DFT results

RhCuAl₂ (P4/mmm); PET-OMAD-S (machine-learned potential); volume 13.0 A^3/atom
CaZnO₂ (Pnma); rigid-ion Morse (force field); volume 11.6 A^3/atom
SbCoF₆ (R3̄); PBEsol+DMFT; max. long-lived d moment (PM state) 2.855 μ_B; maximum equal-time d-shell moment 2.885 μ_B
Sc₄SnO₂Se (P6̄m2); PBEsol; elastic stiffness coefficient c33 219.7 GPa; elastic stiffness coefficient c44 87.06 GPa; Poisson's ratio νH in the Hill approximation 0.243; longitudinal sound speed in the polycrystalline material 6.307 km/s; transverse acoustic velocity vT in polycrystalline form 3.674 km/s; θD from elastic constants 486.2 K
CsRbCdZrO₄ (I4̄); TASK; average electron effective mass 0.62 m₀
Ba₄N₂FBr (R3̄m); PBEsol; θD from elastic constants 222.9 K
B₇N₄P₃ (I4̄m2); PET-OMat-S (machine-learned potential); lowest q = 0 optical phonon frequency ν_opt (minus sign if imaginary) 182.4 cm-1; average lattice thermal conductivity at 300 K 91.54 W/(m·K); κL (⊥ c, 300 K) 112.3 W/(m·K); Tr(κL)/3 at 300 K with zero isotopic mass variance 98.69 W/(m·K)
Ca2SiGeO6 (Pmc21); LDA (remark: doubtful: it includes the strain energy of another functional's geometry); formation energy -2.97 eV atom⁻¹
K2TiTeO6 (Fm-3m); mBEEF; average electron effective mass 0.43 m₀
CrSnO2 (P63/mmc), +1.5% biaxial strain in the (11-20) plane; LDA (VWN); calculated E_gap 0.00 eV
ordered Zn₀.₅Cd₀.₅S₀.₂₅Se₀.₅Te₀.₂₅ (P1); PBEsol; crystal density 5.475 g/cm³; average nearest-neighbor distance 2.455 Å; lattice parameter along the a axis 5.913 Å; lattice parameter b 5.925 Å; lattice parameter c 7.139 Å; mean interatomic distance between zinc and its 4 nearest neighbouring atoms 2.463 Å
NaLiZnSe₂ (P3m1); r2SCAN; formation energy -1.18 eV atom⁻¹
RbCdYBr₅Cl (P1), +2% uniaxial strain along [001], other dimensions held; HSE06+BSE; lowest direct exciton binding energy 1.002 eV; energy of the first bright exciton 3.657 eV; refractive index n at 589 nm with electron-hole interaction 1.937
Rb₂NaScCl₆ (Fm3̄m); GW (G0W0@HSE06); calculated E_gap 7.88 eV
TlAgTe (P6̄m2); r2SCAN; volume 31.0 A^3/atom [observed: TlAgTe (Pnma): volume 27.63 Å³/atom (diffraction)]
ordered Sn₀.₄Si₀.₁Ge₀.₅ (Cm); PBEsol; formation energy 0.05 eV atom⁻¹